compound  space group  case  theory  remark  result  observed
AgAl3  P4/mmm  -  DFT-PBEsol  -  calculated density 4.823 g/cc; mean nearest-neighbour distance 2.818 Å; lattice constant a 2.857 Å; c lattice constant 7.963 Å; average distance from the Ag site to its 12 nearest neighbors 2.822 Å  -
tetragonal Al2 As1 In1 P2  I4̄m2  +1.5% (001) biaxial strain  HSE06@PBE  -  calculated band gap E_g 2.2 eV  -
hexagonal Ti  P6/mmm  -0.5% (0001) biaxial strain  MEAM (force field)  without LO-TO splitting  highest phonon wavenumber at q = 0 (without LO–TO splitting) 258 cm-1  -
zinc-blende ZnSe  F-43m  at 1.5 GPa  DFT-PBEsol  -  cell volume per atom 22 Å3/atom  ZnSe (F-43m) at ambient pressure: volume = 22.55 Å³/atom (diffraction)
trigonal Al1 B1 N2  P3m1  -  DFT-PBEsol  -  Voigt–Reuss–Hill shear modulus 141.5 GPa; isotropic Young's modulus in the Voigt–Reuss–Hill (VRH) scheme 357.6 GPa; elastic tensor component C11 434.0 GPa; elastic tensor component C12 161.9 GPa; elastic tensor component C13 114.5 GPa  -
orthorhombic Ag1 Mo1  Pmma  -  DFT-PBEsol  -  lowest Γ-point phonon frequency excluding acoustic modes (imaginary reported as negative) -106.2 cm-1  -
wurtzite InN  P63mc  at 1.5 GPa  PET-OMAD-S (machine-learned potential)  -  Voigt–Reuss–Hill shear modulus 48.41 GPa; isotropic Young's modulus in the Voigt–Reuss–Hill (VRH) scheme 129.9 GPa; elastic tensor component C11 206.2 GPa; elastic tensor component C12 110.6 GPa; elastic tensor component C13 94.77 GPa; elastic tensor component C33 220.9 GPa  InN (P63mc): C11 = 225 GPa (film, grazing-incidence inelastic x-ray scattering), C13 = 108 GPa (film, grazing-incidence inelastic x-ray scattering), C33 = 265 GPa (film, grazing-incidence inelastic x-ray scattering); InN (P63mc) at ambient pressure: C12 = 104 GPa (298 K)
trigonal C1 Ta1 V1  P3m1  -  PET-MAD-S 1.6 (machine-learned potential)  -  lowest Γ-point phonon frequency excluding acoustic modes (imaginary reported as negative) 167.6 cm-1  -
AlB2-type NbB₂  -  under 2 GPa  DFT-PBEsol  -  lattice constant a 3.089 Å; c lattice constant 3.281 Å; calculated density 7.017 g/cc; mean nearest-neighbour distance 1.996 Å; shortest bond length from Nb to its first coordination sphere 2.423 Å; distance from Nb to its farthest first-shell neighbor 2.423 Å  NbB2 (AlB2 type (C32), P6/mmm) at ambient pressure: a = 3.089, c = 3.303 Å (ideal composition, X-ray diffraction); NbB2 (hexagonal, P6/mmm) at ambient pressure: density = 7000 kg/m³
θ-TaN  P6̄m2  under uniaxial strain of +1.5% in the [11̄00] direction  PET-OMat-S (machine-learned potential)  -  cell volume per atom 11 Å3/atom  unstrained TaN (P-6m2): volume = 10.78 Å³/atom (diffraction)
orthorhombic Au1 K2 P1  Cmcm  -  DFT-PBEsol  without LO-TO splitting  highest phonon wavenumber at q = 0 (without LO–TO splitting) 321 cm-1  -
tetragonal Al1 B1 P2  P4̄m2  under uniaxial strain of -2% in the [100] direction  DFT-PBEsol  -  cell volume per atom 15 Å3/atom  -